Simulation summary

crystal, space group, case, method, remark, calculated energy band gap [eV], experiment
ScSi2, P2_1/m, lattice fixed to that of TiSi2, PBEsol, -, 0.00, -
Cu2SiS3, Imm2, "biaxial ε_∥ = -2.25%, (010) plane", PBEsol, -, 0.28, unstrained Cu2SiS3 (Cc): band gap 2.56 eV (powder)
Ag2SiS3, Cc, uniaxial [010] strain of -3%, HSE06, -, 2.47, -
ordered Y2NBr1.5Cl1.5, Cm, -, DD-RSH-CAM+SOC, -, 4.10, -
AlWO4, Cmmm, -, PBEsol, -, 0.00, -
CrB-type ScSi, Cmcm, -1% uniaxial strain along [010], HSE06, -, 0.00, "unstrained ScSi (Cmcm): band gap 0 eV (metallic, no gap)"
Y3PtZn2, P-3m1, on the lattice of Sc3PtZn2, r²SCAN+D3(BJ)-ATM, -, 0.00, -
KSnP, R3m, -, DD-RSH-CAM, -, 1.48, -
MgCdZnSe3, Imm2, -, r²SCAN+D4, -, 1.85, -
Ba2SrMn2O8, R-3m, -, HISS, -, 4.30, -
ordered Mg0.2Zn0.8Se0.4Te0.6, R3m, uniaxial [1-100] strain of -1%, HSE06, -, 1.53, -
MnCr2S4, P-1, lattice fixed to that of MnCr2Se4, HSE06, doubtful, 2.19, -